Crystal	Space group	System	measured	Theory	Remark	Result
PbCdSe2	R3m	-	-	SevenNet-0 (machine-learned potential)	-	average volume per atom 34.4 Å³ per atom
MgIr6Ga6	P6/mmm	at 16 GPa	-	SCAN	-	N(E) within ~0.4 eV of E_F 0.575 states/eV per atom
Ti4V3MoN4	Pmm2	-	-	DFT-PBEsol	-	cell parameter a 3.927 angstrom; length of lattice vector b 4.190 angstrom; c lattice constant 8.520 angstrom; calculated density 5.880 g/cc; average nearest-neighbor distance 1.978 angstrom; shortest N–neighbor distance in the first coordination shell 1.943 angstrom
SnGeSe2	R-3m	-2.4% biaxial strain in the (0001) plane	-	DFT-PBE	-	strain along the (0001) plane normal 2.238 %
In4TeSe2S	R3m	-2.25% biaxial strain in the (0001) plane	-	PBE+D3(BJ)	-	cell parameter a 3.982 angstrom; c lattice constant 50.66 angstrom; calculated density 5.563 g/cc; average nearest-neighbor distance 2.662 angstrom; shortest Se–neighbor distance in the first coordination shell 2.646 angstrom; longest Se bond length in the first coordination shell 2.653 angstrom
Sr2NbWO6	P4/m	at 4 GPa	-	DFT-r2SCAN	-	cell parameter a 5.631 angstrom; c lattice constant 3.991 angstrom; calculated density 7.190 g/cc; average nearest-neighbor distance 2.137 angstrom; shortest O–neighbor distance in the first coordination shell 1.989 angstrom; longest O bond length in the first coordination shell 2.003 angstrom
Au8S	Immm	-	-	MACE-MPA-0 (machine-learned potential)	without LO-TO splitting	top zone-centre optical mode 233 cm^-1
WMo3	P2/m	+1.2% uniaxial strain along [001]	-	EAM (force field)	-	strain energy 2.443 meV/atom; uniaxial stress (+ tensile, − compressive) 4.123 GPa
HfZr3Se8	Pmm2	-	-	HSE06@PBE	doubtful: the step to a band edge, which was taken from another method's bands, may not hold here	computed bandgap energy 1.23 eV
anatase-type ZrO2	-	-	ZrO2 (P21/c): volume 11.73 Å³/atom (298 K, diffraction)	DFT-PBEsol	-	average volume per atom 14.2 Å³ per atom
wurtzite CdTe	P6_3mc	-	CdTe (F-43m): shear modulus 14.2 GPa, Young's modulus 37.3 GPa	PET-MAD-S 1.6 (machine-learned potential)	-	Hill-averaged shear modulus G_H 13.23 GPa; Young's modulus (Voigt–Reuss–Hill average) 35.56 GPa; C11 56.78 GPa; C12 30.50 GPa; C13 25.45 GPa; C33 64.87 GPa
EuNiGe	P21/c	-	-	PBE+U	-	computed gap between occupied and unoccupied bands at the sampled k-points (may overestimate the band gap, reported as 0 below 0.1 eV) 0.00 eV
Y2O2Te	I4/mmm	+2% biaxial strain in the (001) plane, other dimensions held	-	GW (G₀W₀@PBE)	-	computed bandgap energy 2.05 eV
AuCu3-type LaPd3	-	-	-	DFT-PBE	-	N(E) within ~0.2 eV of E_F 0.254 states/eV per atom; mean Fermi velocity ⟨v_F⟩ 7.339 10⁵ m/s; Hill-averaged shear modulus G_H 46.37 GPa; Young's modulus (Voigt–Reuss–Hill average) 121.7 GPa; C11 163.0 GPa; C12 80.13 GPa
AuBiPI	R3m	-	-	PET-OMat-S (machine-learned potential)	doubtful: it relaxed to a cell whose proportions differ from the given one's by over 8%	formation enthalpy -0.06 eV per atom
Ge4S2SeTe	Cm	-1.5% uniaxial strain along [001]	-	DFT-PBEsol	-	average volume per atom 21.8 Å³ per atom